Computed values

LiTiRhPb (F-43m) was studied in GW (G0W0@PBEsol), where its calculated energy band gap equals 1.29 eV.
Within PET-OMAD-S (machine-learned potential), cubic YLa3Se4 (Pm-3m) is found to have a polycrystalline transverse sound velocity of 1.701 km s⁻¹ and a θD from the mean sound velocity of 192.0 K.
Within r²SCAN+rVV10, cubic ruthenium oxide (Pa-3) is found to have a volume per atom of 9.4 Å3/atom. In experiments on RuO2 (P42/mnm), the volume is 10.45 Å³/atom (diffraction).
Within DFT-PBEsol, Sc2ZrIn (P4/mmm) (+1% biaxial strain in the (001) plane) is found to have an average DOS within approximately ±0.2 eV of the Fermi level of 0.974 states/eV per atom, a mean carrier speed at the Fermi energy of 2.889 10⁵ m/s, a total energy per atom referenced to zero strain of 0.571 meV/atom and an average of the two in-plane principal stresses (tension taken as positive) of 0.622 GPa.